First-principles data

Compound	Symmetry	System	experiment	Method	Remark	Result
monoclinic ordered Sc0.25Ga0.25Al0.5N	Cm	-	-	DD-RSH-CAM	-	theoretical bandgap energy 4.83 eV
hexagonal gallium(III) sulfide	P61	-1% equibiaxial strain in (0001)	unstrained Ga2S3 (α): band gap = 3.42 eV (77 K, transmission and reflectivity)	PBEsol	-	theoretical bandgap energy 1.75 eV
trigonal CdSe (cadmium selenide)	P3221	constrained to the HgSe lattice	-	LDA	-	highest Gamma-point phonon wavenumber of the calculated cell 214.7 cm⁻¹
orthorhombic In3As2N	Cmc21	-	-	PBEsol	-	cell volume per atom 23.0 Å3/atom
ScTiW4	F-43m	-	-	HSE06	doubtful: it includes the strain energy of another functional's geometry	formation energy per atom 0.10 eV/atom
cubic Ag3Pt	Pm-3m	ε_[001] = +2%, uniaxial	-	r²SCAN	-	lowest ω_opt(Γ) (< 0 if imaginary) 106.5 cm⁻¹
orthorhombic HfLu2C2	Immm	-	-	rev-vdW-DF2	-	cell volume per atom 16.4 Å3/atom
Sc2HfZrN2O4	C2	-	-	rev-vdW-DF2	doubtful: it includes the strain energy of another functional's geometry	formation energy per atom -2.91 eV/atom
zinc-blende gallium nitride	-	-1.2% equibiaxial strain in (110)	unstrained GaN (P63mc): volume = 11.52 Å³/atom (diffraction)	r²SCAN	-	cell volume per atom 11.2 Å3/atom
orthorhombic TiHf4Sc	Amm2	-	-	PET-OMat-S (machine-learned potential)	without LO-TO splitting	maximum zone-center phonon frequency (no LO-TO splitting) 212 cm⁻¹
Co2IrZn	P4/mmm	-	-	PBEsol	-	lowest ω_opt(Γ) (< 0 if imaginary) 124.4 cm⁻¹
monoclinic ZnN2F2	C2/m	-	-	r2SCAN+D3(BJ)	-	formation energy per atom -1.49 eV/atom